Simulation summary

Measurements on undoped ZrNCl (R-3m) find a band gap of 3.0 eV. We ran PBE+D3(BJ) on a bromine dopant on a chlorine site in β-zirconium nitride chloride (1-in-8 replacement) and found that its theoretical largest energy gap near the Fermi level is 1.716 eV and its theoretical HOMO-LUMO gap is 1.716 eV. When a neutral interstitial hydrogen atom in ordered Sn$_{0.2}$Si$_{0.8}$C (P3m1) (supercell size: 40 atoms) is calculated with r²SCAN, the theoretical largest energy gap near the Fermi level is 1.065 eV and the theoretical HOMO-LUMO gap is 0.000 eV. Experimentally, Mg0.5Zn0.5O (alloy) has a band gap of 4.5 eV (film). When a neutral interstitial lithium atom in ordered Mg$_{0.5}$Zn$_{0.5}$O (P3m1) (36-atom simulation cell, +1.5% equibiaxial strain parallel to (0001)) is calculated with LDA, the theoretical largest energy gap near the Fermi level is 1.754 eV and the theoretical HOMO-LUMO gap is 0.000 eV. When Zn substituting for Mg in Mg2GaAl3O8 (C2/m) (1 in 4) is calculated with HSE06@PBE, the theoretical largest energy gap near the Fermi level is 4.968 eV and the theoretical HOMO-LUMO gap is 4.968 eV. When ScCdInO$_{4}$ (R3m) is calculated with HSE06, the theoretical largest energy gap near the Fermi level is 2.823 eV and the theoretical HOMO-LUMO gap is 2.823 eV. When neutral lead on the tin site (next to 6 Te) in Sn$_{2}$PbSeTe$_{2}$ (P3m1) (supercell size: 24 atoms) is calculated with HSE06, the theoretical largest energy gap near the Fermi level is 0.269 eV and the theoretical HOMO-LUMO gap is 0.269 eV. When undoped BAs (cubic (zinc blende), F-43m) is measured, the band gap is 1.82 eV (single crystal, 300 K, UV-visible absorption). We ran mBJ on neutral boron on the arsenic site in boron arsenide (BAs) (I-4m2) (32-atom simulation cell, -0.8% equibiaxial strain parallel to (001)) (remark: doubtful: the moment doesn't fit the electron count, so bands are partly filled on this k-mesh) and found that its theoretical largest energy gap near the Fermi level is 1.559 eV and its theoretical HOMO-LUMO gap is 0.000 eV. We ran r²SCAN on Sb substituting for Ge in SnSiGe2 (I-42d) (1 in 16) and found that its theoretical largest energy gap near the Fermi level is 0.448 eV and its theoretical HOMO-LUMO gap is 0.000 eV. We ran HSE06 on InAl4Sb5 (Cm) and found that its theoretical largest energy gap near the Fermi level is 1.534 eV and its theoretical HOMO-LUMO gap is 1.534 eV. Experiment gives undoped InN (zincblende, F-43m) a band gap of 0.61 eV (direct). When a neutral nitrogen-site vacancy in cubic indium nitride (supercell size: 32 atoms) is calculated with PBE, the theoretical largest energy gap near the Fermi level is 1.001 eV and the theoretical HOMO-LUMO gap is 0.000 eV. We ran HSE06+D3(BJ) on ordered CdS$_{0.75}$Se$_{0.25}$ (P3m1) and found that its theoretical largest energy gap near the Fermi level is 1.873 eV and its theoretical HOMO-LUMO gap is 1.873 eV. When a germanium dopant on a silicon site in sinoite (disilicon dinitride oxide) (1-in-12 replacement) is calculated with PBE, the theoretical largest energy gap near the Fermi level is 4.820 eV and the theoretical HOMO-LUMO gap is 4.820 eV. Measurements on undoped InGaS3 (P61) find a band gap of 2.73 eV (imaging spectroscopic ellipsometry). We ran r²SCAN on a silicon dopant on a gallium site in InGaS$_{3}$ (R3c) (1-in-8 replacement) and found that its theoretical largest energy gap near the Fermi level is 0.703 eV and its theoretical HOMO-LUMO gap is 0.000 eV. We ran r²SCAN on a bismuth dopant on a hafnium site in HfZrTi$_{2}$O$_{8}$ (Cmm2) (1-in-4 replacement) and found that its theoretical largest energy gap near the Fermi level is 1.374 eV and its theoretical HOMO-LUMO gap is 0.210 eV. We ran r²SCAN on a bismuth dopant on a tellurium site (next to 2 Mn and 2 Zn) in MnZn$_{2}$Te$_{3}$ (Cm) (1-in-18 replacement) and found that its theoretical largest energy gap near the Fermi level is 1.210 eV and its theoretical HOMO-LUMO gap is 0.000 eV. We ran PBEsol on the neutral arsenic self-interstitial in CuPt-ordered Ga$_{0.5}$Al$_{0.5}$As (supercell size: 28 atoms) (remark: doubtful: the moment doesn't fit the electron count, so bands are partly filled on this k-mesh) and found that its theoretical largest energy gap near the Fermi level is 0.305 eV and its theoretical HOMO-LUMO gap is 0.000 eV. We ran LAK on an antimony dopant on a tellurium site (site 1 of 2) in Mg$_{2}$Cd$_{2}$SeTe$_{3}$ (C2) (16.7% Sb substitution) and found that its theoretical largest energy gap near the Fermi level is 1.632 eV and its theoretical HOMO-LUMO gap is 0.000 eV. Experiment gives undoped GaP (phase not stated) a band gap of 2.26 eV (indirect, approximate). When a neutral F interstitial in GaP (R-3m) (28-atom cell) is calculated with LDA, the theoretical largest energy gap near the Fermi level is 0.744 eV and the theoretical HOMO-LUMO gap is 0.000 eV. We ran rSCAN on Sn2GeSiO8 (C2/m) and found that its theoretical largest energy gap near the Fermi level is 2.185 eV and its theoretical HOMO-LUMO gap is 2.185 eV. We ran AM05 on a neutral tellurium-site vacancy in rock salt barium telluride (supercell size: 32 atoms) (remark: doubtful: the moment doesn't fit the electron count, so bands are partly filled on this k-mesh) and found that its theoretical largest energy gap near the Fermi level is 1.239 eV and its theoretical HOMO-LUMO gap is 0.000 eV. When a nitrogen dopant on an oxygen site (next to 3 Mg and 3 Zn) in ordered Mg$_{0.75}$Zn$_{0.25}$O (P2$_{1}$/m) (1-in-16 replacement) is calculated with PBE, the theoretical largest energy gap near the Fermi level is 2.374 eV and the theoretical HOMO-LUMO gap is 0.000 eV. We ran HSE06 on a nitrogen dopant on an oxygen site (site 6 of 6) in ordered W$_{0.75}$Mo$_{0.25}$O$_{3}$ (P4) (8.33% N substitution) and found that its theoretical largest energy gap near the Fermi level is 0.623 eV, its theoretical HOMO-LUMO gap is 0.623 eV, its total spin magnetic moment of the cell is 1 μ_B and its largest on-site spin moment is 0.551 μ_B. When a sulfur dopant on a selenium site (site 2 of 5) in ordered MoSe$_{1.25}$Te$_{0.75}$ (P3m1) (1-in-15 replacement) is calculated with PBE0@PBE, the theoretical largest energy gap near the Fermi level is 1.434 eV and the theoretical HOMO-LUMO gap is 1.434 eV. Experimentally, Si0.5Ge0.5 (alloy, amorphous) has an optical gap of 1.45 eV (film, hydrogenated a-Si,Ge:H, about 50 at.% Ge, glow discharge, Tauc plot). When ordered Si$_{0.5}$Ge$_{0.5}$ (P-6m2) is calculated with HSEsol, the theoretical largest energy gap near the Fermi level is 1.067 eV and the theoretical HOMO-LUMO gap is 1.067 eV.